Computed values

Calculations on Mg4As2Se in P-6m2 with DFT-PBEsol (remark: doubtful) yield a mean electronic dielectric constant ε∞ of 7.729 and a long-wavelength refractive index n∞ averaged over polarisation directions of 2.780. With BLYP, we obtain for ZrTiCo2Bi2 in P-4m2 (at the lattice parameters of ZrTiCo2Sb2) (remark: doubtful) a mean electronic dielectric constant ε∞ of 21.94 and a long-wavelength refractive index n∞ averaged over polarisation directions of 4.684. Calculations on InAl3O6 in R-3 (at the lattice parameters of GaAl3O6) with r²SCAN+D3(BJ) yield a mean electronic dielectric constant ε∞ of 3.171, a long-wavelength refractive index n∞ averaged over polarisation directions of 1.781 and a Δn (ne − no) of -0.074. Calculations on MgO in Fm-3m (-2.4% uniaxial strain along [111]) with PBE+D3(BJ) yield a mean electronic dielectric constant ε∞ of 3.139, a long-wavelength refractive index n∞ averaged over polarisation directions of 1.772 and a Δn (ne − no) of -0.011. Measurements on unstrained MgO (Fm-3m) find an electronic permittivity of 2.95 (square of refractive index) and a refractive index of 1.74 (mean index). Calculations on Al2AsSb in P-4m2 with DFT-PBE (remark: doubtful) yield a mean electronic dielectric constant ε∞ of 11.11 and a long-wavelength refractive index n∞ averaged over polarisation directions of 3.333. Calculations on zinc-blende AlP in F-43m with DFT-PBE yield a mean electronic dielectric constant ε∞ of 8.141, a long-wavelength refractive index n∞ averaged over polarisation directions of 2.853 and a Δn (ne − no) of 0.000. Measurements on it find an electronic permittivity of 7.5 (sphalerite, derived from refractive index measurements) and a refractive index of 3.027 (zincblende, 300 K). Calculations on wurtzite BeO (-3% uniaxial strain parallel to [0001]) with DFT-PBE yield a mean electronic dielectric constant ε∞ of 3.090. In the lab, unstrained BeO (P63mc) shows an electronic permittivity of 2.9 (from n squared). Calculations on LuNiP in F-43m with DFT-PBEsol (remark: doubtful) yield a mean electronic dielectric constant ε∞ of 17.26 and a long-wavelength refractive index n∞ averaged over polarisation directions of 4.155. Calculations on rock-salt RbBr in Fm-3m with RPBE yield a mean electronic dielectric constant ε∞ of 2.298, a long-wavelength refractive index n∞ averaged over polarisation directions of 1.516 and a Δn (ne − no) of 0.000. In the lab, it shows an electronic permittivity of 2.34 (NaCl type) and a refractive index of 1.553 (powder, at 589 nm, grain immersion in white light). Calculations on Mg2SSe in P-4m2 (+2% biaxial strain in the (001) plane, other dimensions held) with DFT (LDA) yield a mean electronic dielectric constant ε∞ of 4.478, a long-wavelength refractive index n∞ averaged over polarisation directions of 2.116 and a Δn (ne − no) of -0.002. With PBE+D3(BJ), we obtain for B1 CsCl a mean electronic dielectric constant ε∞ of 2.421, a long-wavelength refractive index n∞ averaged over polarisation directions of 1.556 and a Δn (ne − no) of 0.000. Measurements on it find a refractive index of 1.531 (rock-salt, at 656 nm, high-temperature phase). Measurements on CsCl (phase not stated) find an electronic permittivity of 2.6 (from n squared). With DFT-PBEsol, we obtain for Sc5InN6 in P-3m1 (remark: doubtful) a mean electronic dielectric constant ε∞ of 10.92 and a long-wavelength refractive index n∞ averaged over polarisation directions of 3.304.